With DD-r2SCANH, we obtain for ScGaAlN3 (Imm2, orthorhombic) (at 2.5 GPa) a computed band-gap energy of 3.21 eV.
With HSEsol, we obtain for copper metavanadate (CuV2O6) (P-1, triclinic) a computed band-gap energy of 3.37 eV.
Measurements on Cu2MnGeSe4 (Pmn21) find a band gap of 1.48 eV. Calculations on stannite Cu2MnGeSe4 with HSE06 yield a computed band-gap energy of 1.05 eV.
Calculations on ordered Cs0.5Rb0.5Li2As0.5P0.5 (Pmm2, orthorhombic) with HSE06 yield a computed band-gap energy of 1.34 eV.
Calculations on Ag6Ga (C2/m, monoclinic) with HISS yield a computed band-gap energy of 0.00 eV.
With HSE06, we obtain for Hg3S2Se (C2/c) (on the lattice of Pb3S2Se) a computed band-gap energy of 0.90 eV.
With GW (G0W0 from HSE06), we obtain for MgSc2HfO6 (R3) a computed band-gap energy of 7.46 eV.
Calculations on Ge5Si (I-4m2) with HSE06 yield a computed band-gap energy of 0.99 eV.
Calculations on stannite Cu2HgSnTe4 (+2.25% biaxial strain in the (001) plane) with HSE06 yield a computed band-gap energy of 0.32 eV.
Measurements on WMoC2 (hexagonal, P-6m2) find a band gap of 0 eV (a metal, no gap). Calculations on WMoC2 (Amm2) with MS-PBEl yield a computed band-gap energy of 0.00 eV.
Calculations on diindium pentatelluride (In2Te5) (I4/m, tetragonal) with MS2 yield a computed band-gap energy of 1.27 eV.
With SCAN, we obtain for Cd2HgTe3 (P3m1) (remark: doubtful: the gap is so narrow that the bands may be crossed or inverted) a computed band-gap energy of 0.14 eV.
With RS-DDH, we obtain for ordered InP0.5Sb0.5 (I-42d, tetragonal) a computed band-gap energy of 0.46 eV.
With HSE06, we obtain for K2Rb2SeTe (R3m) a computed band-gap energy of 2.65 eV.
With DD-PBE0+SOC, we obtain for SrBiSe3 (C2/m, monoclinic) a computed band-gap energy of 1.04 eV.
Calculations on ordered Ge0.25Si0.75 (P3m1, trigonal) (at 4 GPa) with MVS yield a computed band-gap energy of 0.63 eV.